With DFT-PBE, we obtain for a neutral interstitial H atom in SnGe₂ in P3m1 (24-atom cell) (remark: doubtful) a DOS within ~0.4 eV of EF of 0.143 states/eV per atom. With MACE-MPA-0 (machine-learned potential), we obtain for CuCoSi₄ in R3̄m a K0 of 136 GPa. With DFT-r2SCAN, we obtain for ordered Ge₁.₅Si₁.₅N₄ in R3 a cell parameter a of 9.365 Å and a length of lattice vector c of 5.750 Å. Calculations on Sn₂CdCl₆ in P3̄1m with DFT (LDA) yield a formation enthalpy of -1.14 eV atom⁻¹. Calculations on GdVO4 in I41/amd with DFT-PBE yield a cell parameter a of 7.280 Å and a length of lattice vector c of 6.378 Å. Experimentally, GdVO4 (I41/amd) has a = 7.199, c = 6.335 Å (powder). Calculations on L21 InCu₂La (110) (9.6 Å film) with PBE+D4 yield a work function φ of 3.00 eV. Calculations on ordered In₀.₅Al₀.₅P (010) in Pmc2₁ (13.8 Å film) with rVV10 yield an E_surf of 0.79 J m-2. With TPSS, we obtain for a neutral vacant Mo site (site 1 of 2) in MoN in P6₃/mmc (32-atom cell) a DOS within ~0.4 eV of EF of 0.365 states/eV per atom. Calculations on a neutral H interstitial in InGa3B2P6 in P3m1 (36-atom cell, from the pure elements) with MACE-MPA-0+D3(BJ) (machine-learned potential) yield an E_form of -0.26 eV. With DFT-PBEsol, we obtain for a neutral S-on-Te antisite (site 2 of 3) in Mg2Zn4S3Te3 in P3m1 (36-atom cell, from the pure elements) an E_form of -0.90 eV. With DFT-r2SCAN, we obtain for HgK₄AsP in R3m a highest zone-center phonon frequency of the computed cell of 326.4 cm-1 and a ΔH_mix relative to K₄HgAs₂ (R3̄m) and K₄HgP₂ (R3̄m) of 0.927 meV atom⁻¹. Calculations on NbYLa₂O₇ in Ama2 with DFT-PBE yield a calculated band gap of 2.99 eV. Calculations on ScGdO₃ (001) in Pnma (8.2 Å film) with rigid-ion Morse (force field) yield an E_surf of 1.45 J m-2. Calculations on ordered La₂Hf₀.₅Zr₁.₅O₇ in R3̄m with DFT-PBE yield a D_calc of 6.403 g/cm³, an average nearest-neighbor distance ⟨dNN⟩ of 2.175 Å, a cell parameter a of 7.672 Å, a length of lattice vector c of 18.80 Å, an average distance from Zr to its 6 nearest neighbors of 2.115 Å and an average distance from Hf to its 6 nearest neighbors of 2.104 Å. With PBE+D3(BJ), we obtain for a sheet of ordered InTe₀.₅Se₀.₅ in Cm (1 layer) a cleaving energy of 0.30 J m-2. With DFT-PBE, we obtain for ordered Sn₀.₅Ge₀.₅Se₀.₅Te₀.₅ (112̄0) in R3m (4.2 Å film) an ionization energy of 4.72 eV.